Computed values

crystal, symmetry, case, observed, theory, result
ordered CdS0.5Se0.5, P-4m2, "ordered, space group P-4m2, 33% unlike pairs", -, GGA-PBEsol, cell volume per atom 26.5 Å³/atom
NbSiO4, Cmmm, -, -, MACE-MPA-0 (machine-learned potential), cell volume per atom 10.1 Å³/atom
KLaTi2O6, Pmm2, -, -, GGA-PBEsol, enthalpy of formation -3.17 eV per atom
zinc blende indium(III) nitride, -, -, InN (P63mc): volume 15.39 Å³/atom (diffraction), PET-OMAD-S+D3(BJ) (machine-learned potential), cell volume per atom 15.2 Å³/atom